DFT results

When K<sub>2</sub>PdC<sub>2</sub> (P-3m1) (+0.5% uniaxial strain along [0001]) is calculated with PET-OMAD-S (machine-learned potential), the atomic volume is 23.5 Å³ per atom. When CaMg2Bi2 (P-3m1) (at 4 GPa) is calculated with DFT (PBEsol), the a is 4.612 Å, the c-axis length is 7.331 Å, the theoretical density is 6.230 g/cm^3, the average nearest-neighbor distance ⟨d<sub>NN</sub>⟩ is 2.911 Å, the minimum first-shell distance around Ca is 3.163 Å and the longest Ca bond length in the first coordination shell is 3.163 Å. Experiment gives CaMg2Bi2 (Al2CaSi2 type, P-3m1) at ambient pressure a density of 5.8 g/cm³ (direct density measurement). Experiment gives CaMg2Bi2 (P-3m1) at ambient pressure a = 4.724, c = 7.651 Å (173 K, diffraction). When BeZnSeTe (R3m) is calculated with PET-OMAD-S (machine-learned potential), the atomic volume is 22.2 Å³ per atom. When ZrVC<sub>2</sub> (R3m) is calculated with DFT (LDA) (remark: doubtful: it includes the strain energy of another functional's geometry), the formation enthalpy is 0.08 eV per atom. We ran DFT (PBEsol) on GaBPSb (P3m1) (at 3 GPa) and found that its lowest zone-center optical phonon frequency (negative if imaginary) is 70.87 1/cm, its average κ<sub>L</sub> at 300 K is 73.14 W/m-K, its lattice thermal conductivity κ<sub>⊥</sub> (normal to c) at 300 K is 80.54 W/m-K, its c-axis κ<sub>lat</sub> at 300 K is 58.33 W/m-K and its κ<sub>l</sub>,avg (300 K, no isotope scattering) is 76.89 W/m-K. We ran DFT (PBEsol) on ZrNbC (R3m) and found that its product of resistivity and electron mean free path, averaged over directions is 10.92 10⁻¹⁶ Ω m², its basal-plane ρλ is 12.33 10⁻¹⁶ Ω m², its product of resistivity and electron mean free path along the c direction is 8.883 10⁻¹⁶ Ω m², its Poisson's ratio (Voigt–Reuss–Hill average) is 0.383, its longitudinal wave speed c<sub>L</sub> in a polycrystal is 5.657 km s⁻¹ and its polycrystalline transverse sound velocity is 2.464 km s⁻¹. We ran DFT (PBEsol) on NbW (P4/nmm) (2 + 2 superlattice) and found that its intrinsic resistivity at 300 K is 4.6 μΩ-cm. When Ba2NH (R-3m) is calculated with PET-OMAD-S (machine-learned potential), the atomic volume is 23.2 Å³ per atom. Experiment gives it a volume of 23.97 Å³/atom (293 K, diffraction).